{"compound": "BiSb₃Se₂Te₄", "space_group": "Cm", "system": "2D slab, 2 layers", "method": "PBE+D3(BJ)", "CBM depth below vacuum [eV]": 4.44}
{"compound": "Ga2AlB2P5", "space_group": "R3m", "method": "PET-OMat-S (machine-learned potential)", "formation energy per atom [eV per atom]": -0.22}
{"compound": "BaSnF4", "space_group": "P4/nmm", "system": "Ga substituting for Sn, 1 in 4", "method": "PBE+D3(BJ)", "calculated largest energy gap near the Fermi level [eV]": 1.436, "calculated HOMO-LUMO gap [eV]": 0.833}
{"compound": "KAlMo2O8", "space_group": "P-3m1", "system": "(10-10) surface, 4.9 Å film", "method": "HSE06@PBE", "valence band maximum below the vacuum level [eV]": 7.46}
{"compound": "InGaO3", "space_group": "R-3", "expt.": "InGaO3 (P63/mmc): volume = 11.42 Å³/atom (diffraction)", "method": "DFT (PBEsol)", "mean atomic volume [Å³ per atom]": 11.2}
{"compound": "lonsdaleite (carbon)", "expt.": "volume = 5.66 Å³/atom (diffraction)", "method": "non-SCC DFTB+LJ (tight binding)", "mean atomic volume [Å³ per atom]": 5.8}
{"compound": "Mg₅ZnO₆", "space_group": "C2/m", "system": "Au_Mg (site 3 of 3), 6.67% Au", "method": "HSE06@PBE", "calculated HOMO-LUMO gap [eV]": 1.761, "net magnetic moment of the simulation cell (spin only) [μ_B]": 1, "highest spin magnetic moment among all atomic sites [μ_B]": 0.464}
{"compound": "Cd2Hg2SeTe3", "space_group": "P3m1", "system": "I substituting for Se, 1 in 4", "method": "DFT (LDA)", "remark": "doubtful: it includes the strain energy of another functional's geometry", "energy of substitution [eV]": -0.23}
{"compound": "Ta2O5", "space_group": "Cmmm", "system": "(010) surface, 13.1 Å film", "expt.": "Ta2O5 (phase not stated): electron affinity = 3.3 eV", "method": "DFT (r2SCAN)", "CBM depth below vacuum [eV]": 4.59}
{"compound": "rock-salt SrTe", "space_group": "Fm-3m", "system": "(110) surface, 14.0 Å film", "method": "DFT (PBEsol)", "surface energy σ [J/m^2]": 0.64}
{"compound": "ordered Hf₀.₅Ti₀.₅C (010)", "space_group": "Pmmn", "system": "6.8 Å film", "method": "DFT (PBE)", "surface energy σ [J/m^2]": 1.64}
{"compound": "ZrSi2", "space_group": "Fddd", "system": "neutral N interstitial, 36-atom cell, Si-rich", "method": "DFT (PBE)", "defect formation energy [eV]": 0.23}
{"compound": "BaSrZrSnO₆", "space_group": "F-43m", "method": "rigid-ion Morse (force field)", "bulk modulus K [GPa]": 166}
{"compound": "Zr2InN", "space_group": "P63/mmc", "system": "Zn substituting for In, 1 in 8", "method": "DFT (PBEsol)", "energy of substitution [eV]": 0.56}
{"compound": "Li5PCl2", "space_group": "P2/m", "system": "Mg substituting for Li (site 4 of 5), 1 in 20", "method": "DFT (PBE)", "a-axis lattice constant [Å]": 7.180, "b [Å]": 4.228, "cell length c [Å]": 9.983, "⟨dNN⟩ (dopant site, 5-fold coordination) [Å]": 2.739, "per-atom volume change ΔV/V0 [%]": 2.609}
{"compound": "Zr₃C₂N", "space_group": "P-31m", "method": "DFT (r2SCAN)", "density of states N(E) averaged over approximately EF ± 0.4 eV [states/eV per atom]": 0.291}
{"compound": "MgZnGe₂O₆", "space_group": "C2/c", "method": "PBE+D3(BJ)", "remark": "doubtful: it includes the strain energy of another functional's geometry", "formation energy per atom [eV per atom]": -1.87}
{"compound": "TiTaAlC", "space_group": "P-3m1", "system": "V_C× (next to 6 Ta), 32-atom cell, from the pure elements", "method": "DFT (r2SCAN)", "remark": "doubtful: it includes the strain energy of another functional's geometry", "defect formation energy [eV]": 2.72}
{"compound": "iron palladium", "space_group": "P6₃/mmc", "system": "V_Fe×, 36-atom cell, Fe-rich", "method": "PET-OMat-S (machine-learned potential)", "defect formation energy [eV]": 1.13}
{"compound": "Ge₂Sb₂Se₂S₃", "space_group": "Cm", "method": "SevenNet-0 (machine-learned potential)", "formation energy per atom [eV per atom]": -0.21}
{"compound": "MoReS₄", "space_group": "C2/m", "method": "PBE+D3(BJ)", "formation energy per atom [eV per atom]": -0.72}
{"compound": "Mg2SnSiN4", "space_group": "I-4", "system": "neutral Si-on-Sn antisite, 32-atom cell, from the pure elements", "method": "DFT (PBE)", "remark": "doubtful: it includes the strain energy of another functional's geometry", "defect formation energy [eV]": -2.96}
{"compound": "O3-NaRhO₂", "space_group": "R-3m", "system": "Ca_Na, 14.3% Ca", "method": "DFT (PBEsol)", "a-axis lattice constant [Å]": 3.158, "cell length c [Å]": 15.09, "⟨dNN⟩ (dopant site, 6-fold coordination) [Å]": 2.357, "per-atom volume change ΔV/V0 [%]": 0.748}
{"compound": "WSSe", "space_group": "P-3m1", "system": "2D slab, 2 layers", "method": "HSE06@PBE", "CBM depth below vacuum [eV]": 3.09}